First-principles data

Sr3HfSnO7 in I4mm by r²SCAN => volume 14.5 Å³/atom
Mg₂SnSe₄ in No. 227 by PBEsol => volume 24.6 Å³/atom
IrAl₂ in No. 225, uniaxial [111] strain of -1% by r²SCAN => calculated band gap 0.00 eV
PtMoO₄ in No. 18 by PET-MAD-S 1.6 (machine-learned potential) => energy relative to the P2/c order 40.18 meV/atom
cubic perovskite BaBiO₃, under an applied pressure of 2 GPa by LDA => volume 15.8 Å³/atom; vs measured: BaBiO3 (C2/m) at ambient pressure: volume = 16.35 Å³/atom (diffraction)
RhCo₃C in No. 221 by PBEsol => density 9.352 g/cm³, mean distance to the nearest neighbour 2.018 Å, lattice constant a 3.728 Å, mean distance from the C site to its 6 nearest neighbours 1.864 Å
Sn7Ge5Pb2 in Cm by PET-MAD-S 1.6 (machine-learned potential) => shear modulus (Hill average) 21.22 GPa, Young's modulus (Hill average) 55.02 GPa, Poisson's ratio (Hill average) 0.296, longitudinal speed of sound in a polycrystal 3.491 km/s, transverse speed of sound in a polycrystal 1.878 km/s, elastic Debye temperature 197.2 K
Al₆NP₄As in No. 156, under an applied pressure of 6 GPa by CHGNet 0.3.0 (machine-learned potential) (remark: doubtful: it relaxed to a cell whose proportions differ from the given one's by over 8%) => volume 18.1 Å³/atom